With hybrid DFT (HSE06), we obtain for CuMg7Si4 (space group Pm) (far pair) a density of states within about 0.4 eV of the Fermi level of 0.217 states/eV per atom.
Calculations on the (100) surface of Au2Se4SiSr (space group I222) (6.6 Å film) with PBEsol+D3 yield an ionization energy of 5.60 eV.
Calculations on Nb at the Ta position in Mo3Ta3W2 (space group R-3m) (1 in 12) with DFT (r2SCAN) yield a density of states within about 0.4 eV of the Fermi level of 0.541 states/eV per atom.
With vdW-DF-cx, we obtain for a (010) thin film of BiS2Sc (about 7 Å thick ({11-20} on the underlying hexagonal axes), with La for the outermost Sc) (remark: doubtful: the cells may differ in a second way, such as a distortion that only some of them made, so their differences needn't come from the stated change) an electron affinity of 2.72 eV.
Calculations on YScTa2Ir4P4 (space group Pm) with PET-OMAD-S (machine-learned potential) yield a formation energy of -0.72 eV/atom.
With DFT-PBEsol, we obtain for In2Ir2O7 (space group Fd-3m) a volume of 11.4 Å³/atom.
With r2SCAN+D3(BJ)-ATM, we obtain for P substituting for O (4-fold site) in CaTiO3 (space group Imma) (1 in 24) (remark: doubtful: it includes the strain energy of another functional's geometry) a substitution energy of 8.19 eV.
With DFT-PBEsol, we obtain for neutral antisite Ta on the Sr sublattice in NiO6Sr2Ta (space group I4/m) (40-atom cell, from the pure elements) a formation energy of 1.30 eV.
With r2SCAN+rVV10, we obtain for Mn at the Nb position in L12 NbRu3 (1 in 8) (remark: doubtful) a substitution energy of 1.21 eV.
With DFT-PBEsol, we obtain for rock-salt cadmium(II) sulfide (space group Fm-3m) a lattice constant a of 5.397 Å. As measured, CdS (Fm-3m) has a = 5.464 Å (powder).
With DFT (r2SCAN), we obtain for vanadium at the Cu position (site 1 of 2) in BaCu3O4 (space group Cmmm) (1 in 12) a density of states within about 0.4 eV of the Fermi level of 0.247 states/eV per atom, a spin polarisation near the Fermi level of -20.93 %, a net spin moment of the cell of 6.785 μB and a largest spin moment on one atom of 1.415 μB.
Calculations on GeOSe2Sr (space group P212121) with HISS yield a mean electron effective mass of 0.32 m_e.